Simulation summary

monoclinic Ba2InSnP (P21/m, #11)
functional: SevenNet-0 (machine-learned potential)
bulk elastic modulus: 27 GPa

tetragonal ScSF (P4/nmm, #129)
functional: PET-OMAD-S+D3(BJ) (machine-learned potential)
bulk elastic modulus: 132 GPa

cubic CaSnS3 (Pm-3m, #221), 12 GPa
functional: SevenNet-0 (machine-learned potential)
bulk elastic modulus: 111 GPa

tetragonal Ag2CuAl3 (P4/mmm, #123)
functional: r2SCAN
bulk elastic modulus: 106 GPa

L12 Ni3Ge
functional: r2SCAN
bulk elastic modulus: 215 GPa

rhombohedral RbInS2 (R-3m, #166), at the lattice parameters of RbRhS2
functional: PBEsol
bulk elastic modulus: 113 GPa

orthorhombic PtZn7Cd (Fmm2, #42)
functional: r2SCAN
bulk elastic modulus: 105 GPa

cubic CaIn2O4 (Fd-3m, #227)
functional: MACE-MPA-0 (machine-learned potential)
bulk elastic modulus: 111 GPa

Al4C2SSe (I-4)
functional: SOGGA
bulk elastic modulus: 113 GPa

tetragonal WCo3Si5 (I-4m2, #119)
functional: GFN1-xTB (tight binding)
bulk elastic modulus: 171 GPa

monoclinic Ba2Au6AlTl5 (Pm, #6)
functional: PET-MAD-S 1.6 (machine-learned potential)
bulk elastic modulus: 46 GPa

tetragonal BiGaO2S (P4mm, #99)
functional: LDA
bulk elastic modulus: 111 GPa

monoclinic ZnPb2SnTe4 (P2/m, #10)
functional: MACE-MPA-0 (machine-learned potential)
bulk elastic modulus: 40 GPa

tetragonal TiWN (P4/nmm, #129)
functional: r2SCAN
bulk elastic modulus: 270 GPa

baddeleyite-type TiO2 (P21/c, #14)
functional: HSE06
bulk elastic modulus: 175 GPa
observed: bulk modulus 290 GPa (powder, high-pressure X-ray diffraction)

tetragonal ZrTaTi2V2Ru2 (P-4m2, #115)
functional: PET-OMat-S (machine-learned potential)
bulk elastic modulus: 148 GPa

tetragonal Pd2Ag (I4/mmm, #139)
functional: EAM (force field)
bulk elastic modulus: 153 GPa

Ca3Cd2As4 (C2/m)
functional: PBEsol
bulk elastic modulus: 50 GPa

cubic TaRuFeAl (F-43m, #216)
functional: r2SCAN
bulk elastic modulus: 246 GPa

monoclinic TaNbSe5 (C2/m, #12)
functional: MACE-MPA-0 (machine-learned potential)
bulk elastic modulus: 27 GPa

monoclinic Cs2Rb2AuBr2Cl (P2/m, #10)
functional: PET-OMat-S (machine-learned potential)
bulk elastic modulus: 10 GPa

half-Heusler LiInSn
functional: optB88-vdW
bulk elastic modulus: 32 GPa

tetragonal Mg3LiCu2 (P4/mmm, #123)
functional: PET-OMat-S (machine-learned potential)
bulk elastic modulus: 43 GPa

orthorhombic LuCoAl2 (Cmcm, #63)
functional: r2SCAN
bulk elastic modulus: 105 GPa